Calculated properties

optPBE-vdW gives antimony on the tellurium site in NiIn2Te4 in I-4 (site fraction 1/20) (remark: doubtful: it includes the strain energy of another functional's geometry) a substitutional energy of 0.52 eV.
r2SCAN gives the (110) surface of half-Heusler ZrPdGe in F-43m (10.8 Å film) (remark: doubtful) a specific surface energy of 2.03 J m⁻².
PBEsol predicts that a BaCaSn(001) slab in Pnma (9.6 Å thick film) has an E_vac − E_CBM of 2.14 eV.
HSE06 predicts that the (100) surface of SrYGa4 in I-4m2 (6.3 Å film) (remark: doubtful: it includes the strain energy of another functional's geometry) has a specific surface energy of 1.05 J m⁻².
r2SCAN predicts that zinc on the germanium site in CuAl2-type FeGe2 (site fraction 1/16) has a density of states N(E) averaged over approximately EF ± 0.4 eV of 0.406 states/eV per atom, a spin polarization near the Fermi level of -10.50 %, a net spin magnetic moment per cell of 13.67 μ_B and a largest local spin magnetic moment μ_spin of 2.064 μ_B.
PBEsol predicts that titanium on the magnesium site in Mg2PN3 in Cmc21 (site fraction 1/12) has a substitutional energy of 1.65 eV.
r2SCAN predicts that CdSnZn2Te4 in C2/m has a theoretical E_gap of 0.00 eV.
PBEsol gives gallium on the zinc site (6-fold site) in Au6Zn8Sn in R-3 (site fraction 1/16) a substitutional energy of -0.02 eV.
HISS+SOC gives a L21 TiPd2In(110) slab (11.2 Å thick film) a theoretical E_gap of 0.00 eV.
PBEsol gives Ti substituting for Fe in Fr2NaFeCl6 in Fm-3m (1 in 4) a net spin magnetic moment per cell of 14 μ_B and a largest local spin magnetic moment μ_spin of 3.809 μ_B.
LDA (VWN) predicts that a sheet of MgPbBr4 in P2/m (2 layers) has a theoretical E_gap of 2.80 eV.
HSE06 predicts that Mn2Ni5Si in Pbam has a density of states N(E) averaged over approximately EF ± 0.4 eV of 0.211 states/eV per atom, a spin polarization near the Fermi level of 6.52 % and a largest local spin magnetic moment μ_spin of 3.931 μ_B.
PET-OMAD-S (machine-learned potential) predicts that Ru3Ga in P63/mmc has a maximum zone-centre vibrational frequency of the computational cell of 255.0 cm^-1.
PET-OMat-S (machine-learned potential) predicts that MnFeCoNi in P3m1 has a volume per atom of 10.5 Å3/atom.
r2SCAN+rVV10 gives germanium on the gallium site (site 1 of 2) in ScGa3Al2N6 in P-4m2 (site fraction 1/12) a theoretical maximum gap around the Fermi energy of 2.641 eV and a theoretical highest occupied to lowest unoccupied eigenvalue gap of 0.000 eV.
WC predicts that a neutral lanthanum vacancy defect in a sheet of LaH2Cl (simulation box of 72 atoms) (remark: doubtful: the cell's symmetry or starting geometry may have kept it from a lower structure) has a theoretical maximum gap around the Fermi energy of 1.050 eV and a theoretical highest occupied to lowest unoccupied eigenvalue gap of 0.000 eV.
SOGGA gives Ta4Pt4Si3Ge in Cm a density of states N(E) averaged over approximately EF ± 0.4 eV of 0.315 states/eV per atom and a ΔH_mix relative to TaPtGe (P21/m) and TaPtSi (P21/m) of 5.120 meV/atom.
PBEsol gives niobium on the hafnium site in ScHfPt4Al2 in P-6m2 (site fraction 1/4) a density of states N(E) averaged over approximately EF ± 0.4 eV of 0.495 states/eV per atom.
PBEsol gives a neutral ruthenium vacancy defect in Ta2CrRu in Fm-3m (32-atom cell, chemical potentials of the pure elements) a ΔEf of 2.86 eV.
rigid-ion Morse (force field) gives BaTiO3 in C2/m a volume per atom of 17.0 Å3/atom. Experimentally, BaTiO3 (R3m) has a volume of 12.84 Å³/atom (diffraction).
PBEsol predicts that CoPdNi4 in C2/m has a magnetic moment per atom of 0.77 μB per atom.
PBEsol gives Pd4Au3Sn in I4/mmm a density of states N(E) averaged over approximately EF ± 0.2 eV of 0.374 states/eV per atom, a G_Hill of 43.85 GPa, a Young's modulus (Voigt–Reuss–Hill average) of 121.6 GPa, a c11 of 233.4 GPa, a c12 of 130.3 GPa and a c13 of 170.8 GPa.
HSE12 predicts that SrAs2S6 in P-31m has a me* of 0.53 m_0.
r2SCAN predicts that K2RuBr6 in Fm-3m has a unit-cell edge length a of 10.32 angstrom.